First-principles data

At the an estimate of Ce³⁺'s light (r2SCAN+U ΔSCF and a learned potential's force constants) level, Cs3Rb3Sr4Nb2O12 (C2/m) shows an estimated Stokes shift of the Ce³⁺ emission of 0.50 eV and an estimated bandwidth of each component of the Ce³⁺ emission doublet at 300 K of 298 meV. According to an estimate of Ce³⁺'s light (r2SCAN+U ΔSCF and a learned potential's force constants), monoclinic HfO5SiSr (No. 15) has an estimated Stokes shift of the Ce³⁺ emission of 0.27 eV and an estimated bandwidth of each component of the Ce³⁺ emission doublet at 300 K of 222 meV. According to an estimate of Ce³⁺'s light (PBEsol ΔSCF and a learned potential's force constants), monoclinic Rb2GdScO4 (rubidium gadolinium scandium oxide) (No. 10) has an estimated Stokes shift of the Ce³⁺ emission of 0.24 eV and an estimated bandwidth of each component of the Ce³⁺ emission doublet at 300 K of 215 meV. According to an estimate of Ce³⁺'s light (PBEsol ΔSCF and a learned potential's force constants), trigonal B2Li3N4Y (No. 164) has an estimated Stokes shift of the Ce³⁺ emission of 0.22 eV and an estimated bandwidth of each component of the Ce³⁺ emission doublet at 300 K of 213 meV. According to an estimate of Ce³⁺'s light (r2SCAN+U ΔSCF and a learned potential's force constants), K3GdSc2O6 (C2/m) has an estimated Stokes shift of the Ce³⁺ emission of 0.28 eV and an estimated bandwidth of each component of the Ce³⁺ emission doublet at 300 K of 231 meV. At the an estimate of Ce³⁺'s light (r2SCAN+U ΔSCF and a learned potential's force constants) level, Hf2La2O7 pyrochlore shows an estimated Stokes shift of the Ce³⁺ emission of 0.15 eV and an estimated bandwidth of each component of the Ce³⁺ emission doublet at 300 K of 154 meV. At the an estimate of Ce³⁺'s light (PBEsol ΔSCF and a learned potential's force constants) level, tetragonal AlCa2FO4Sr (No. 140) shows an estimated Stokes shift of the Ce³⁺ emission of 0.19 eV and an estimated bandwidth of each component of the Ce³⁺ emission doublet at 300 K of 177 meV. At the an estimate of Ce³⁺'s light (r2SCAN+U ΔSCF and a learned potential's force constants) level, trigonal BaO4SiSr (No. 143) (remark: in a strongly distorted host) shows an estimated Stokes shift of the Ce³⁺ emission of 0.25 eV and an estimated bandwidth of each component of the Ce³⁺ emission doublet at 300 K of 204 meV. According to an estimate of Ce³⁺'s light (PBEsol ΔSCF and a learned potential's force constants), trigonal Ba2H2LuO4Sc (No. 152) has an estimated Stokes shift of the Ce³⁺ emission of 0.28 eV and an estimated bandwidth of each component of the Ce³⁺ emission doublet at 300 K of 271 meV. According to an estimate of Ce³⁺'s light (r2SCAN+U ΔSCF and a learned potential's force constants), LaYI3Br3 (R3) has an estimated Stokes shift of the Ce³⁺ emission of 0.09 eV and an estimated bandwidth of each component of the Ce³⁺ emission doublet at 300 K of 116 meV. According to an estimate of Ce³⁺'s light (r2SCAN+U ΔSCF and a learned potential's force constants), tetragonal Al2BeCaGd2O12Si2 (No. 142) has an estimated Stokes shift of the Ce³⁺ emission of 0.34 eV and an estimated bandwidth of each component of the Ce³⁺ emission doublet at 300 K of 256 meV. At the an estimate of Ce³⁺'s light (PBEsol ΔSCF and a learned potential's force constants) level, cubic Cs2BaCaH6 (cesium barium calcium hydride) (No. 225) shows an estimated Stokes shift of the Ce³⁺ emission of 0.61 eV and an estimated bandwidth of each component of the Ce³⁺ emission doublet at 300 K of 430 meV. At the an estimate of Ce³⁺'s light (PBEsol ΔSCF and a learned potential's force constants) level, monoclinic CaLi2N6Na2Si2Sr2 (No. 8) shows an estimated Stokes shift of the Ce³⁺ emission of 0.50 eV and an estimated bandwidth of each component of the Ce³⁺ emission doublet at 300 K of 293 meV. At the an estimate of Ce³⁺'s light (r2SCAN+U ΔSCF and a learned potential's force constants) level, monoclinic Cs2NaYBr6 (cesium sodium yttrium bromide) (No. 14) shows an estimated Stokes shift of the Ce³⁺ emission of 0.10 eV and an estimated bandwidth of each component of the Ce³⁺ emission doublet at 300 K of 120 meV. At the an estimate of Ce³⁺'s light (r2SCAN+U ΔSCF and a learned potential's force constants) level, tetragonal Al4CaGd2O12Si (No. 142) shows an estimated Stokes shift of the Ce³⁺ emission of 0.29 eV and an estimated bandwidth of each component of the Ce³⁺ emission doublet at 300 K of 233 meV. At the an estimate of Ce³⁺'s light (r2SCAN+U ΔSCF and a learned potential's force constants) level, monoclinic AlCaGa3Li4N8Sr3 (No. 6) shows an estimated Stokes shift of the Ce³⁺ emission of 0.27 eV and an estimated bandwidth of each component of the Ce³⁺ emission doublet at 300 K of 216 meV. At the an estimate of Ce³⁺'s light (r2SCAN+U ΔSCF and a learned potential's force constants) level, rhombohedral LaMgPS6Si (No. 146) shows an estimated Stokes shift of the Ce³⁺ emission of 0.37 eV and an estimated bandwidth of each component of the Ce³⁺ emission doublet at 300 K of 237 meV. At the an estimate of Ce³⁺'s light (r2SCAN+U ΔSCF and a learned potential's force constants) level, orthorhombic SrLu2O4 (strontium lutetium oxide) (No. 62) shows an estimated Stokes shift of the Ce³⁺ emission of 0.30 eV and an estimated bandwidth of each component of the Ce³⁺ emission doublet at 300 K of 233 meV. At the an estimate of Ce³⁺'s light (PBEsol ΔSCF and a learned potential's force constants) level, orthorhombic O4SSiY2 (No. 57) shows an estimated Stokes shift of the Ce³⁺ emission of 0.12 eV and an estimated bandwidth of each component of the Ce³⁺ emission doublet at 300 K of 145 meV. At the an estimate of Ce³⁺'s light (r2SCAN+U ΔSCF and a learned potential's force constants) level, orthorhombic Ba2Ca2Cl4FH7Sr2 (No. 25) shows an estimated Stokes shift of the Ce³⁺ emission of 0.45 eV and an estimated bandwidth of each component of the Ce³⁺ emission doublet at 300 K of 362 meV. At the an estimate of Ce³⁺'s light (r2SCAN+U ΔSCF and a learned potential's force constants) level, monoclinic Li3GdI6 (lithium gadolinium iodide) (No. 12) shows an estimated Stokes shift of the Ce³⁺ emission of 0.08 eV and an estimated bandwidth of each component of the Ce³⁺ emission doublet at 300 K of 109 meV. According to an estimate of Ce³⁺'s light (r2SCAN+U ΔSCF and a learned potential's force constants), monoclinic Ba4H6NaO6Y3 (No. 14) has an estimated Stokes shift of the Ce³⁺ emission of 0.48 eV and an estimated bandwidth of each component of the Ce³⁺ emission doublet at 300 K of 358 meV. At the an estimate of Ce³⁺'s light (PBEsol ΔSCF and a learned potential's force constants) level, BaLaYSiO3N2 (Fmmm) shows an estimated Stokes shift of the Ce³⁺ emission of 0.29 eV and an estimated bandwidth of each component of the Ce³⁺ emission doublet at 300 K of 223 meV. At the an estimate of Ce³⁺'s light (r2SCAN+U ΔSCF and a learned potential's force constants) level, monoclinic BLaO3 (No. 15) shows an estimated Stokes shift of the Ce³⁺ emission of 0.19 eV and an estimated bandwidth of each component of the Ce³⁺ emission doublet at 300 K of 187 meV.